Computed values

DFT (r2SCAN) gives potassium sodium osmium fluoride (KNaOsF6) (No. 149) an average volume per atom of 17.0 A^3/atom.
DFT (r2SCAN) gives the Ca-La-Ag compound Ca2LaAg6 (No. 191) an average volume per atom of 23.9 A^3/atom.
r2SCAN+rVV10 gives Ta3CSe3 (R-3) an average volume per atom of 18.4 A^3/atom.
As measured, K2ZrSi2O7 (P21/c) has a volume of 14.20 Å³/atom (diffraction). DFT (r2SCAN) predicts that khibinskite (K2ZrSi2O7) has an average volume per atom of 14.1 A^3/atom.
DFT (r2SCAN) predicts that the Zr-Au-Zn compound ZrAuZn (No. 71) has an average volume per atom of 17.5 A^3/atom.
r2SCAN+rVV10 gives silver tin chloride (AgSn3Cl7) (No. 4) an average volume per atom of 28.2 A^3/atom.
DFT (r2SCAN) predicts that the Mg-Zr compound Mg5Zr (No. 123) has an average volume per atom of 22.3 A^3/atom.
r2SCAN+rVV10 predicts that potassium sodium rhodium chloride (K2NaRhCl6) (No. 164) has an average volume per atom of 26.3 A^3/atom.